formula & space group & system & lab value & method & remark & result \\
\hline
thortveitite-type manganous pyrophosphate & C2/m & - & - & HSEsol & - & μ_spin(Mn) 4.23 μ_B \\
niobium iron antimonide (NbFeSb) & F-43m & - & band gap 0.51 eV (at an unstated temperature, from high-temperature transport measurements) & HSEsol & - & calculated electronic band gap 1.24 eV \\
Ti₃GeC₂ & P6₃/mmc & - & shear modulus 145 GPa (polycrystal, 298 K, resonant ultrasound spectroscopy), Young's modulus 340 GPa (300 K, ultrasonic pulse echo), Poisson's ratio 0.19 (300 K, ultrasonic pulse echo) & BLYP & - & shear modulus of a randomly oriented polycrystal 112 GPa; polycrystalline Young's modulus E 271 GPa; isotropic Poisson's ratio 0.213; elastic constant C11 321 GPa; elastic constant C12 86.3 GPa; elastic constant C13 77.9 GPa \\
perovskite YTiO₃ & - & - & bulk modulus 163 GPa (orthorhombic perovskite (GdFeO3 type), 295 K, synchrotron powder XRD in diamond-anvil cell) & r2SCAN+U, Reuss's bound at 300 K & - & B0 175 GPa \\
rock-salt PbSe & Fm-3m & - & zone-centre TO phonon 5.4 meV (far-infrared reflection) & r2SCANh & - & transverse optical phonon frequency at the Γ point 21.8 cm^-1 \\
paramelaconite (Cu₄O₃) & - & at the r²SCAN equilibrium geometry & Cu4O3 (tetragonal paramelaconite, I41/amd): smallest direct gap 1.65 eV (film, UV-vis transmittance and reflectance) & PBE0 & - & calculated minimum direct band gap 3.26 eV \\
bismuth zinc oxyborate (Bi₂ZnB₂O₇) & Pba2 & - & - & BLYP & of the electrons alone, at long wavelengths & refractive index (RI) 2.12; n_max − n_min 0.0872 \\
zinc-blende aluminum arsenide & F-43m & at the r²SCAN equilibrium geometry & smallest direct gap 3.02 eV (zincblende, 300 K) & G0W0 from r2SCAN & - & calculated minimum direct band gap 3.25 eV \\